{"formula": "D023 MnPd3", "xc": "MACE-MPA-0 (machine-learned potential)", "remark": "not the ground state", "atomic volume [A^3/atom]": 15.4, "experimental value": "volume 14.83 Å³/atom (diffraction)"}
{"formula": "VFe2Ge", "sg": "I4/mmm, no. 139", "xc": "PET-OMat-S (machine-learned potential)", "atomic volume [A^3/atom]": 11.7}
{"formula": "TaW2N3", "sg": "R32, no. 155", "xc": "PET-MAD-S 1.6 (machine-learned potential)", "atomic volume [A^3/atom]": 10.4}
{"formula": "hexagonal uranium(V,VI) oxide", "case": "relaxed from P-62m", "xc": "PBEsol", "atomic volume [A^3/atom]": 14.8, "experimental value": "U3O8 (C222): volume 15.08 Å³/atom (diffraction)"}
{"formula": "C4H6N2S2Pb", "sg": "Pmmn, no. 59", "xc": "rVV10", "atomic volume [A^3/atom]": 14.2}
{"formula": "1T-tungsten disulphide", "xc": "r²SCAN+rVV10", "atomic volume [A^3/atom]": 18.1, "experimental value": "WS2 (R3m): volume 17.74 Å³/atom (diffraction)"}
{"formula": "BP", "sg": "P42/mnm", "xc": "SevenNet-l3i5 (machine-learned potential)", "atomic volume [A^3/atom]": 12.0, "experimental value": "BP (F-43m): volume 11.77 Å³/atom (diffraction)"}
{"formula": "SbGaO2Se", "sg": "P4mm", "case": "+0.75% biaxial strain in the (001) plane", "xc": "PBEsol", "atomic volume [A^3/atom]": 16.5}